Simulation summary

tetragonal Mo<sub>7</sub>B<sub>2</sub> (P4/mbm)
functional: the learned potential PET-MAD, at its own relaxed structure and not DFT's
volume V after geometry optimisation with a machine-learned force field: 13.63 A^3/atom
MLIP formation energy (MLIP-relaxed structures): 0.019 eV per atom
MLIP energy above competing phases (MLIP-relaxed structures): 255 meV/atom

monoclinic silver selenite (P2<sub>1</sub>/c)
functional: the learned potential PET-MAD, at its own relaxed structure and not DFT's
volume V after geometry optimisation with a machine-learned force field: 14.62 A^3/atom
MLIP formation energy (MLIP-relaxed structures): -0.550 eV per atom
MLIP energy above competing phases (MLIP-relaxed structures): 6 meV/atom
measured: volume = 14.53 Å³/atom (diffraction), formation enthalpy = -365.44 kJ/mol

orthorhombic GdIn<sub>2</sub>O<sub>4</sub> (Pbam)
functional: the learned potential PET-OMATPES, at its own relaxed structure and not DFT's
volume V after geometry optimisation with a machine-learned force field: 15.52 A^3/atom
MLIP formation energy (MLIP-relaxed structures): -2.307 eV per atom
MLIP energy above competing phases (MLIP-relaxed structures): 120 meV/atom

Ni3TeO6 (C2)
functional: the learned potential PET-OMATPES, at its own relaxed structure and not DFT's
volume V after geometry optimisation with a machine-learned force field: 11.18 A^3/atom
MLIP formation energy (MLIP-relaxed structures): -1.099 eV per atom
MLIP energy above competing phases (MLIP-relaxed structures): 74 meV/atom
measured: Ni3TeO6 (R3): volume = 10.37 Å³/atom (292 K, diffraction), formation enthalpy = -1265 kJ/mol (powder, 298 K, transpiration vapour pressure)

monoclinic CeNb<sub>2</sub>Sb<sub>4</sub> (P2<sub>1</sub>/m)
functional: the learned potential PET-OMATPES, at its own relaxed structure and not DFT's
volume V after geometry optimisation with a machine-learned force field: 25.58 A^3/atom
MLIP formation energy (MLIP-relaxed structures): -0.506 eV per atom
MLIP energy above competing phases (MLIP-relaxed structures): 139 meV/atom